DFT (PBEsol) predicts that SnCuMn2S4 (space group I-42m, No. 121) has a volume of 20.4 Å^3/atom.

DFT-LDA gives NaP3O8 (space group C2/m, No. 12) a ΔEf of -2.35 eV/atom.

MVS gives MgSn2O3 (space group Pmn21, No. 31) an onset of the high-absorption region (α ≥ 10/μm) of 2.037 eV, a R at 589 nm of 25.31 %, a RI at 589 nm of 2.903, a k (589 nm) of 0.560, a RI at 193 nm of 1.642 and a k (193 nm) of 0.853.

OFR2 predicts that Mn3Co5 (space group Pmm2) (+4.5% biaxial strain in the (001) plane) (remark: doubtful) has a calculated band-gap energy of 0.00 eV.

DFT (PBEsol) gives Al5Cu3IrRu (space group Cm, No. 8) a volume of 14.0 Å^3/atom.

PET-OMat-S (machine-learned potential) gives Cu3Mg3Sb4 (space group P-43m, No. 215) a volume of 24.7 Å^3/atom.

OFR2 predicts that CoCu7 (space group P-6m2) has a net magnetic moment μ of 0.17 Bohr magnetons per atom.

DFT-LDA gives Al2ScLaO6 (space group P4/mmm, No. 123) (remark: doubtful: it includes the strain energy of another functional's geometry) a ΔEf of -3.43 eV/atom.

WC predicts that Ta2Pb2O7 (space group C2/m, No. 12) (remark: doubtful: it includes the strain energy of another functional's geometry) has a ΔEf of -2.27 eV/atom.

DFT (PBEsol) gives SiO2 (space group P1, No. 1) a unit-cell edge length a of 4.938 Å, a b of 7.110 Å, a lattice parameter c of 7.120 Å, a D_calc of 1.927 g cm⁻³, a mean nearest-neighbour distance of 1.622 Å and a shortest interatomic distance involving Si of 1.611 Å. As measured, it has a density of 2.281 g/cm³ (α-tridymite, triclinic (pseudo-orthorhombic)).

DFT (r2SCAN) gives AlScYLaO6 (space group R3, No. 146) a calculated minimum direct band gap of 4.907 eV.

SOGGA11 predicts that Ru4Ta (space group I4/m, No. 87) has a density of states within about 0.2 eV of the Fermi energy of 0.958 states/eV per atom.

r2SCAN+D3(BJ) gives Sr3Ga3Ge2TaO14 (space group P321, No. 150) (+1% biaxial strain in the (0001) plane) an E_strain of 1.375 meV/atom and a mean in-plane normal stress in the tension-positive convention of 1.607 GPa.

AM05 predicts that AuLa (space group R-3m, No. 166) has a density of states within about 0.2 eV of the Fermi energy of 0.951 states/eV per atom and a ⟨vF⟩ of 4.485 10⁵ m/s.

PBEsol+SOC gives HfVS4 (space group I-4, No. 82) (spins alternating (110) planes) a largest local spin magnetic moment μ_spin of 0.750 Bohr magnetons, a maximum absolute local orbital moment of 0.017 Bohr magnetons and an energy relative to the solution obtained from ferromagnetic initial spins of 17.20 meV per V atom.

PET-OMAD-S (machine-learned potential) gives Sn4PdAu2 (space group R-3m, No. 166) a bulk modulus K of 83 GPa.

DFT (r2SCAN) predicts that LuYN2 (space group P-3m1, No. 164) (at 12 GPa) has a unit-cell edge length a of 3.343 Å, a lattice parameter c of 16.39 Å, a D_calc of 9.170 g cm⁻³, a mean nearest-neighbour distance of 2.361 Å, a shortest Lu–X distance (X in the first shell) of 2.345 Å and a distance from Lu to its farthest first-shell neighbor of 2.346 Å.

PET-MAD-S 1.6+D3(BJ) (machine-learned potential) gives Na2HI (space group P4/mmm, No. 123) (remark: without LO-TO splitting) a top zone-centre optical mode of 366 cm^-1.

DFT (r2SCAN) predicts that Cd3MgS2Se2 (space group R3m, No. 160) (+3% biaxial strain in the (0001) plane, other dimensions held) has an E_strain of 18.24 meV/atom and a mean in-plane normal stress in the tension-positive convention of 4.596 GPa.

PET-OMat-S+D3(BJ) (machine-learned potential) gives InGeS3 (space group C2/m, No. 12) a ΔEf of -0.48 eV/atom.

PET-OMat-S (machine-learned potential) predicts that Ta3Ru4Ti (space group I4/mmm) (remark: without LO-TO splitting) has a top zone-centre optical mode of 251 cm^-1.

hybrid DFT (HSE06) gives Co3Mo3Nb (space group P-6m2, No. 187) (-2.25% uniaxial strain along [11-20]) a calculated band-gap energy of 0.00 eV.

hybrid DFT (HSE06) gives Zn4S2SeTe (space group Pm) (-2.4% biaxial strain in the (001) plane) a volume of 22.3 Å^3/atom.

PBEsol0+SOC gives Rb2TiWN4 (space group I-4) (on the lattice of K2TiWN4) a calculated minimum direct band gap of 3.753 eV, an elastic tensor component C11 of 157.5 GPa, an elastic tensor component C12 of 56.73 GPa, an elastic tensor component C13 of 66.07 GPa, an elastic tensor component C33 of 101.4 GPa and an elastic tensor component C44 of -72.88 GPa.

r2SCAN+D3(BJ) gives Al2TeSe (space group P3m1) a calculated band-gap energy of 1.29 eV.

rVV10 gives C14H20CuF12N2O2 (space group P2/c, No. 13) a volume of 9.5 Å^3/atom. In the lab, it shows a volume of 10.31 Å³/atom (295 K, diffraction).

DFT (PBEsol) predicts that Ti2K2O5 (space group C2/m, No. 12) has an onset of the high-absorption region (α ≥ 10/μm) of 3.840 eV, a R at 589 nm of 11.62 %, a RI at 589 nm of 2.035, a k (589 nm) of 0.000, a RI at 193 nm of 1.938 and a k (193 nm) of 0.905.

hybrid DFT (HSE06) gives CoAuO2 (space group P63/mmc, No. 194) (-0.75% uniaxial strain along [0001]) (remark: doubtful: two programs disagree under PBEsol) a lattice parameter c of 11.97 Å, a shortest Au–X distance (X in the first shell) of 2.066 Å and a distance from Au to its farthest first-shell neighbor of 2.066 Å.

DFT (PBEsol) predicts that Ni13Ti3 (space group P-6m2, No. 187) has a net magnetic moment μ of 0.13 Bohr magnetons per atom.

MACE-MPA-0 (machine-learned potential) predicts that RbCs2AsF6 (space group Fm-3m, No. 225) (+1.2% biaxial strain in the (110) plane) has an E_strain of 0.889 meV/atom and a mean in-plane normal stress in the tension-positive convention of 0.519 GPa.

DFT (PBEsol) predicts that GaNiIrLi (space group F-43m, No. 216) has a lowest optical-branch frequency at the BZ center (negative for an imaginary mode) of 176.2 cm^-1.

DFT-LDA predicts that Ir3CeB (space group Pm-3m, No. 221) has a largest local spin magnetic moment μ_spin of 0.053 Bohr magnetons.